GaAl2As3 [Imm2], +2% biaxial strain in the (001) plane by rev-vdW-DF2 => directionally averaged hole effective mass (harmonic mean) 0.166 mₑ
PbSi7C8 [R3m] by GFN1-xTB (tight binding) => computed direct gap E_g,dir 2.380 eV
YAlO3 [R-3c] by PBEsol => volume per atom 10 A^3/atom; vs measured: YAlO3 (P63/mmc): volume 12.34 Å³/atom (diffraction)
YB6 [Pm-3m], on the lattice of LaB6 by r2SCAN => density of states within about 0.2 eV of the Fermi energy 0.122 states/eV per atom
ZrHfO4 [P21/c] by MACE-MPA-0+D3(BJ) (machine-learned potential) => volume per atom 13 A^3/atom
GaIn3N4 [P3m1], +1.8% shear strain between [11-20] and [0001] by GFN1-xTB (tight binding) => ΔE vs. the undeformed cell 0.442 meV atom⁻¹, shearing stress 0.481 GPa
CuMg4As3 [P-6m2], at 2 GPa by PBEsol => lattice parameter a 4.363 Å, lattice parameter c 9.810 Å, ρ 3.958 g/cm3, mean nearest-neighbour distance 2.621 Å, shortest center-to-vertex distance in the As coordination polyhedron 2.519 Å, longest As–X distance (X = first-shell neighbor) 2.603 Å
2H-WSe2, -1% biaxial strain in the (0001) plane by optB88-vdW => volume per atom 21 A^3/atom; vs measured: unstrained WSe2 (P63/mmc): volume 20.15 Å³/atom (diffraction)
YScInN3 [P3m1] by PET-OMAD-S (machine-learned potential) => enthalpy of formation -1.2 eV per atom
SnWO5 [Pm] by PBE => frequency of the lowest Γ-point optical mode (negative values denote imaginary frequencies) -121.2 cm-1
Ge7C [P3m1], +1.5% shear strain between [0001] and [1-100] by PBEsol (remark: doubtful) => density of states within about 0.4 eV of the Fermi energy 0.125 states/eV per atom
MnCd [Pm-3m] by LDA (remark: not the ground state) => density of states within about 0.2 eV of the Fermi energy 0.993 states/eV per atom, average band velocity magnitude at E_F 3.370 10⁵ m/s, spin polarization near the Fermi level -63.56 %, largest local spin magnetic moment μ_spin 3.627 Bohr magnetons